Simulation summary

Compound & Symmetry & Theory & Formation energy per atom [eV per atom] & expt. \\
\hline
RbB$_{2}$AsO$_{6}$ & I-42d & r2SCAN meta-GGA & -2.11 & - \\
Hf$_{3}$MgN$_{4}$ & Pm-3m & r2SCAN meta-GGA & -1.86 & - \\
CdZn3Ni4Pd2Pt2O16 & C2 & r2SCAN+U & -1.15 & - \\
W$_{2}$Ta$_{2}$TiN$_{3}$ & I4/mmm & r2SCAN meta-GGA & -1.07 & - \\
SnAl$_{4}$BaTe$_{8}$ & C2 & PBE0 & -0.79 & - \\
CaSc3O3N & Pm-3m & r2SCAN meta-GGA & -2.92 & - \\
PdBaP & P2$_{1}$/c & r2SCAN+rVV10 & -1.10 & - \\
Pd$_{3}$Fe & P6$_{3}$/mmc & r2SCAN meta-GGA & -0.15 & Pd3Fe (Pm-3m): formation enthalpy = -63.99 kJ/mol, or -0.1658 eV/atom (high-temperature direct synthesis calorimetry) \\
InScCdO$_{4}$ & Pnma & r2SCAN meta-GGA & -2.33 & - \\
TaTl$_{3}$S$_{2}$ & P-6m2 & r2SCAN+rVV10 & -0.66 & - \\
TaNiIr & Pnma & r2SCAN meta-GGA & -0.52 & - \\
MgZr6Al3C8 & Pm & r2SCAN meta-GGA & -0.67 & - \\
reidite (zirconium orthosilicate) & - & GGA-PBEsol & -3.17 & ZrSiO4 (phase not stated): formation enthalpy = -2024 kJ/mol (single crystal, 298.15 K, derived from oxide decomposition equilibrium) \\
Hg$_{2}$As$_{3}$P & P2$_{1}$2$_{1}$2$_{1}$ & r2SCAN meta-GGA & 0.03 & - \\
Ra$_{2}$N & R-3m & optB86b-vdW & -0.38 & - \\
Ti$_{2}$Sr$_{5}$N$_{6}$ & C2/c & HSE06 hybrid DFT & -1.10 & - \\